Calculated properties

At the HSE level, Pb3Cd2Se2Te3 [R3m] shows a calculated bandgap of 0.7 eV.
As measured, unstrained SrTiO3 (I4/mcm) has a volume of 11.84 Å³/atom (diffraction). At the MACE-MPA-0 (machine-learned potential) level, tetragonal SrTiO3 [I4/mcm] (-3% biaxial strain in the (001) plane) shows a mean atomic volume of 12 Å^3/atom.
At the MACE-MPA-0+D3(BJ) (machine-learned potential) level, P8TeSe11 [P1] shows a Hill shear modulus of 10.28 GPa, a Young's modulus E in the Hill approximation of 26.33 GPa and a νH of 0.280.
According to SevenNet-l3i5 (machine-learned potential), DyIrInGa4 [P4/mmm] has a lowest Γ-point phonon frequency excluding acoustic modes (imaginary reported as negative) of 52.44 cm^-1.
According to r²SCAN, Al7P5Sb2 [R3m] has a CBM effective mass of 0.34 m0.
At the r²SCAN level, In3Al2GaN5As [Cm] shows a density of electronic states g(E) within roughly 0.4 eV on either side of the Fermi level of 0.074 states/eV per atom.
At the r²SCAN level, LaCu3As2 [P-3m1] (same cell size and shape as LaCu3P2) shows a ⟨dNN⟩ of 2.518 angstrom and an average As-site bond length (10 nearest neighbors) of 2.712 angstrom.
According to GGA-PBEsol, ZnMnAsO [P4/nmm] (parallel magnetic moments) has a total magnetic moment per atom of 1.1 μ_B/atom.
According to PBEsol+DMFT, Sr2RhCdN [P4/mmm] (uniaxially strained by -2% along [001]) has a maximum dynamically screened moment of a d shell in the paramagnetic state of 0.045 Bohr magnetons, a maximum equal-time d-shell moment of 1.148 Bohr magnetons and a quasiparticle mass renormalization of 1.028.
At the GGA-PBEsol level, Cu2HgSiS4 [I-42m] shows a CBM effective mass of 0.13 m0.
According to M05-2X, BiCN2F [Cmcm] has a calculated bandgap of 5.0 eV.
According to r²SCAN+D3(BJ), La2PbI2 [R-3m] (-0.5% (001) biaxial strain) has a reciprocal of the direction-averaged inverse hole effective mass of 0.662 m0, a median energy of optical excitations of 1.802 eV, an E(ε) − E(0) of 0.379 meV/atom and a half-trace of the in-plane stress tensor (compression negative) of -0.291 GPa.
According to SevenNet-0 (machine-learned potential), Sr2Ag2SeTeF2 [P4mm] has a mean atomic volume of 22 Å^3/atom.
According to LAK, Cr3Rh4 [I4/mmm] (-3% (001) biaxial strain) has a density of electronic states g(E) within roughly 0.2 eV on either side of the Fermi level of 0.877 states/eV per atom.
At the PBEsol+D3(BJ) level, ordered Ga0.75Al0.25P0.25As0.75 [Pmm2] (uniaxially strained by +3% along [100]) shows a mean atomic volume of 22 Å^3/atom.
At the GGA-PBEsol level, Bi2SSe2 [C2/m] shows a mean atomic volume of 29 Å^3/atom.